Formula, Symmetry, System, Method, Volume [Å³ per atom], experimental value
full-Heusler AlMnNi2, -, -, DFT (LDA), 11.2, -
hexagonal CdRh3, P63/mmc, -, DFT (r2SCAN), 15.0, -
cubic CuLaMg2, F-43m, -, DFT (PBEsol), 22.0, -
rhombohedral AlMg2NbO6, R3, -, HISS, 9.9, -
orthorhombic GaMgPd2, Cmcm, -, HSEsol, 14.6, -
tetragonal AgTiZr2, P42/mmc, -, EAM (force field), 20.8, -
wurtzite ZnS, P63mc, -0.8% uniaxial strain along [11-20], PET-OMAD-S (machine-learned potential), 19.2, unstrained ZnS (P63mc): volume 19.81 Å³/atom (diffraction)
rhombohedral CdLaPd2, R-3m, -, PET-OMat-S (machine-learned potential), 22.5, -
cubic CsRbTe, F-43m, -, r2SCAN+D3(BJ)-ATM, 55.1, -
rhombohedral Na4Sb2Zn, R-3m, -, DFT (PBEsol), 31.7, -
tetragonal HgSe4SiTl2, I-42m, at 0.5 GPa, hybrid DFT (HSE06), 27.5, -
tetragonal Cd2HgS2Te, I-4m2, -, SevenNet-l3i5 (machine-learned potential), 29.6, -
monoclinic ordered MgSnSe1.5Te0.5, Cm, (100) plane strained biaxially by -2%, PET-OMat-S (machine-learned potential), 25.5, -
orthorhombic CGe2Si, Pmm2, -, DFT (r2SCAN), 15.9, -
rhombohedral Ag2InZn, R3m, -, DFT (PBEsol), 18.8, -
tetragonal MoZn3, P4/mmm, -, SevenNet-0 (machine-learned potential), 14.5, -